* FeGaO3 (space group P63/mmc): MACE-MPA-0 (machine-learned potential) cell volume per atom 10.9 A^3/atom
* MoPt3Cu2 (space group P4/mmm), (001) in-plane biaxial strain of -1%: PET-OMAD-S (machine-learned potential) cell volume per atom 13.7 A^3/atom
* Sr2Zn4GeSi3 (space group P-4m2), (001) in-plane biaxial strain of +2%: DFT-PBEsol cell volume per atom 19.4 A^3/atom
* Sr2CoIn2O6 (space group C2/m): PET-OMat-S (machine-learned potential) cell volume per atom 15.9 A^3/atom
* Ca2Co3P (space group R-3m): DFT-PBEsol cell volume per atom 14.2 A^3/atom
* Ta7Ir (space group Im-3m): HSE12s cell volume per atom 17.3 A^3/atom
* famatinite-type In3GaAs4, ε_[001] = +1.5%, uniaxial: PET-OMat-S (machine-learned potential) cell volume per atom 28.2 A^3/atom
* TiSeS4 (space group P2/m): r²SCAN+D3(BJ) cell volume per atom 20.2 A^3/atom
* Zr2NiS4 (space group Cm), ε_[010] = -1.5%, uniaxial: DFT-r2SCAN cell volume per atom 19.2 A^3/atom
* Rh2Cu4Al9 (space group P-3m1): DFT-r2SCAN cell volume per atom 14.9 A^3/atom
* Ta7Pt6 (space group R-3m), ε_[11-20] = -1.5%, uniaxial: DFT-r2SCAN cell volume per atom 16.6 A^3/atom
* SrMgCr2O8 (space group I-4m2): DFT-HSE06 cell volume per atom 13.6 A^3/atom
* YAlO2S (space group P4mm), (001) in-plane biaxial strain of -2.4%: DFT-HSE06 cell volume per atom 14.0 A^3/atom
* gamma-Cu3Sn, under 8 GPa: MACE-MPA-0 (machine-learned potential) cell volume per atom 13.6 A^3/atom [experiment: Cu3Sn (Cmcm) at ambient pressure: volume = 14.29 Å³/atom (293 K, diffraction)]
* scandium(III) telluride (Sc2Te3) (space group Fddd), (100) in-plane biaxial strain of +1%: DFT-HSE06 cell volume per atom 30.5 A^3/atom [experiment: unstrained Sc2Te3 (Fddd): volume = 29.41 Å³/atom (298 K, diffraction)]
* InNbO4 (space group P21212): DFT-PBEsol cell volume per atom 12.1 A^3/atom [experiment: InNbO4 (P2/c): volume = 11.96 Å³/atom (diffraction)]